DFT results

L12 TiCo3 (Pm-3m) by PET-OMat-S (machine-learned potential) → volume 11.4 Å³/atom; vs expt.: volume = 11.38 Å³/atom (diffraction)
WGeSi2O8 (C2/m), +0.5% uniaxial strain along [010] by DFT (PBEsol) → volume 9.2 Å³/atom
MgH4ZnO4 (P2/m), under biaxial strain of +1.2% in the (100) plane by MACE-MPA-0+D3(BJ) (machine-learned potential) → volume 8.3 Å³/atom
TaTiCN (P3m1) by DFT (PBE) → volume 10.9 Å³/atom
MnFeCo2 (P2/m) by MEAM (force field) → volume 11.4 Å³/atom
cubic TiS2 by PET-MAD-S 1.6 (machine-learned potential) → volume 19.6 Å³/atom; vs expt.: TiS2 (C2/m): volume = 39.12 Å³/atom (diffraction)
Cd2SnZnO4 (Amm2), at a pressure of 6 GPa by MACE-MPA-0+D3(BJ) (machine-learned potential) → volume 13.2 Å³/atom
Zr2AsO (R-3m), at a pressure of 7.5 GPa by DFT (PBEsol) → volume 15.0 Å³/atom
CSi3 (P3m1), under biaxial strain of +0.5% in the (0001) plane by Tersoff (force field) → volume 14.5 Å³/atom
K2TeBrF6 (Fm-3m), at a pressure of 3 GPa by DFT (PBEsol) → volume 20.7 Å³/atom
Sr3ZrTi2O9 (P-3m1), under biaxial strain of -1.5% in the (11-20) plane by rigid-ion Morse (force field) → volume 12.6 Å³/atom
Mn (Fm-3m), initial structure: fcc by MEAM (force field) → volume 12.5 Å³/atom; vs expt.: Mn (I-43m): volume = 12.21 Å³/atom (298 K, diffraction)
Sb2S2Te (I41md) by r2SCAN+D3(BJ) → volume 32.1 Å³/atom
SnSi3C4 (Amm2), -0.8% [100] uniaxial strain by DFT (PBEsol) → volume 11.6 Å³/atom
Hg4SSe2Te (Pm) by Stillinger-Weber (force field) → volume 28.6 Å³/atom
MoCoSiGe (Pmm2) by DFT (PBE) → volume 13.3 Å³/atom
TiWS3Se (P3m1), under biaxial strain of -0.75% in the (0001) plane by GFN1-xTB (tight binding) → volume 17.1 Å³/atom
TaW3S2Se6 (Pm), -0.75% [001] uniaxial strain by PBE+D3(BJ) → volume 19.3 Å³/atom
GaAlN2 (Pmc21) by DFT (PBEsol) → volume 10.9 Å³/atom
Hf3NbN4 (R-3m), under biaxial strain of -1% in the (0001) plane by PET-OMAD-S (machine-learned potential) → volume 11.0 Å³/atom
BiMn2VO7 (Cm) by MACE-MPA-0 (machine-learned potential) → volume 12.9 Å³/atom
Ti3Pt3Ge2Si (C222) by DFT (PBEsol) → volume 17.2 Å³/atom
D022 TiAl3 (I4/mmm) by DFT (PBE) → volume 15.9 Å³/atom
GeSSe (P-3m1) by DFT-LDA → volume 20.1 Å³/atom